Rb4S4V (P-43m) by DFT (r2SCAN) (remark: doubtful: it includes the strain energy of another functional's geometry) → E_f -1.26 eV atom⁻¹
MgO2Zn (R-3m) by SevenNet-0 (machine-learned potential) → structural energy difference relative to the Cm form 34.64 meV atom⁻¹
Fe4Co2PtNi (Amm2), -1.2% uniaxial strain along [100] by DFT (PBEsol) → mean density of states in a window of roughly ±0.2 eV centred on E_F 0.822 states/eV per atom, degree of spin polarisation around E_F -59.07 %, largest local magnetic moment (spin contribution) 2.704 μB, ΔE vs. the undeformed cell 1.039 meV atom⁻¹, longitudinal stress in uniaxial tension (+) or compression (−) -2.507 GPa
Si5Sn (P-3m1) by GFN1-xTB (tight binding) → cell volume per atom 23.4 Å³/atom
BiSbSe3, sheet, -1% biaxial strain in its plane by DFT (r2SCAN) → calculated smallest direct gap 1.311 eV
RuCoNiSi6 (Imm2) by DFT-LDA → mean density of states in a window of roughly ±0.2 eV centred on E_F 0.338 states/eV per atom
BaPbO2 (Pma2) by DFT (r2SCAN) (remark: doubtful: it includes the strain energy of another functional's geometry) → E_f -2.09 eV atom⁻¹
α-ClCs (Pm-3m) by DFT (PBEsol) → lattice parameter a 4.071 Å, theoretical density 4.143 g/cm3, nearest-neighbor distance averaged over all atoms 3.526 Å, minimum first-shell coordination distance d_min of Cs 3.526 Å, distance from cesium to the furthest atom in its first coordination sphere 3.526 Å; vs lab value: a = 4.12 Å (cubic ClCs type, quoted experimental value), density = 3.97 g/cm³ (cubic)